DFT results

In the lab, bulk MgLiP (cubic MgAgAs type (C1b, half-Heusler), F-43m) shows a band gap of 2.3 eV (powder, 300 K, UV-Vis diffuse reflectance). DFT-PBE predicts that a hexagonal MgLiP(101̄0) slab in P6̄2m, no. 189 (17.0 Å film) has a calculated VBM–CBM gap of 0.45 eV.

When SiO2 (phase not stated) is measured, the band gap is 9.0 eV (300 K). DFT-PBEsol predicts that orthorhombic tridymite (SiO2) in C2221 has a calculated VBM–CBM gap of 5.61 eV.

Experiment gives bulk V2O5 (Pmmn) a smallest direct gap of 2.3 eV (powder, diffuse reflectance). optB88-vdW gives a sheet of beta-V2O5 in P21/m (1 layer) a calculated E_g (direct) of 1.789 eV.

DFT-PBE gives a sheet of NbWS4 in Cm (1 layer) a work function φ of 5.87 eV.

HSE06+D4 gives a rhombohedral InGaAsBi(112̄0) slab in R3m, no. 160 (8.8 Å film) a CBM depth below vacuum of 3.61 eV.

DFT-PBE gives monoclinic ordered Hf₀.₅Ti₁.₅CN in Pm, no. 6 a density of states N(E) averaged over approximately E_F ± 0.4 eV of 0.311 states/eV per atom.

DFT-r2SCAN predicts that trigonal SnGeSi in P3m1, no. 156 has a density of states N(E) averaged over approximately E_F ± 0.2 eV of 0.031 states/eV per atom.

PET-MAD-S 1.6 (machine-learned potential) predicts that a neutral Cu-on-Au antisite defect in L12 Cu₃Au in Pm3̄m, no. 221 (32-atom cell, Cu-rich) has a formation energy of 0.18 eV.

DFT-PBE gives a rhombohedral ordered Cd₀.₅Hg₀.₅Te(112̄0) slab in R3m, no. 160 (9.4 Å film) a CBM depth below vacuum of 4.20 eV.

DFT-PBE gives a 2D slab of CdI2-type platinum diselenide (1 layer) (remark: doubtful: it includes the strain energy of another functional's geometry) an enthalpy of formation of -0.38 eV per atom.

rev-vdW-DF2 predicts that a neutral vacant S site (site 1 of 2) in monoclinic nickel phosphorus trisulfide in C2/m, no. 12 (30-atom cell, from the pure elements) has a formation energy of 1.18 eV.

PET-MAD-S 1.6 (machine-learned potential) predicts that cubic Mg₃Sc in Pm3̄m, no. 221 has an enthalpy of formation of -0.03 eV per atom.

DFT-PBEsol gives a monoclinic GeSiN₂O(001) slab in P2₁, no. 4 (19.2 Å film) a mean nearest-neighbor separation of 1.700 angstrom, a slab thickness between the outermost nuclei of 17.59 angstrom and a closest atom–atom distance of 1.635 angstrom.

DFT-PBE predicts that tetragonal Fe₂CoNi in P4/mmm, no. 123 (remark: doubtful: it includes the strain energy of another functional's geometry) has an enthalpy of formation of 0.10 eV per atom.

DFT-PBEsol gives As substituting for Pb in PbGe3 in P-4m2 (1 in 8) a density of states N(E) averaged over approximately E_F ± 0.4 eV of 0.169 states/eV per atom.

MACE-MPA-0 (machine-learned potential) predicts that tetragonal ordered Mo₀.₅W₀.₅FeGa₂Ge₂ in I4̄2m, no. 121 (remark: doubtful: the cell and its end members may not have kept one structure) has a ΔH_mix relative to MoFeGa₂Ge₂ (P4̄m2) and WFeGa₂Ge₂ (P4̄m2) of -0.395 meV per atom.

DFT-PBEsol gives trigonal NbVC in P3m1, no. 156 an average volume per atom of 12.2 Å³ per atom.

DFT (LDA) predicts that a R8 silicon(101̄1) slab (5.8 Å film, hydrogen-capped) has an E_vac − E_VBM of 4.79 eV.

DFT-PBE gives a neutral Sr vacancy in cubic SrHfO3 in Pm-3m (40-atom cell) an avg. 1NN radial relaxation around the defect (+ outward, − inward) of 0.150 angstrom and a maximum host-atom displacement of 0.150 angstrom.

DFT-r2SCAN predicts that an In-on-Al substitution (next to 1 As and 3 P) in rhombohedral ordered AlP₀.₅As₀.₅ in R3m, no. 160 (1 in 14) has a substitutional energy of 0.63 eV.

TPSS gives triclinic ordered Hf₀.₂₅Zr₀.₇₅O₂ in P1, no. 1 (remark: doubtful: it includes the strain energy of another functional's geometry) an enthalpy of formation of -3.53 eV per atom.

vdW-DF2 predicts that orthorhombic AuCu₂Al in Pmmm, no. 47 (remark: doubtful: it relaxed to a cell whose proportions differ from the given one's by over 8%) has an average volume per atom of 15.6 Å³ per atom.

HSE06@PBE predicts that a monoclinic ordered Hg₀.₂₅Zn₀.₇₅S(010) slab in Cm, no. 8 (5.9 Å film) has an E_vac − E_VBM of 6.82 eV.

SevenNet-0+D3(BJ) (machine-learned potential) predicts that a neutral Al vacancy (site 1 of 2) in GaAl2P3 in P3m1 (24-atom cell, from the pure elements) has a formation energy of 3.40 eV.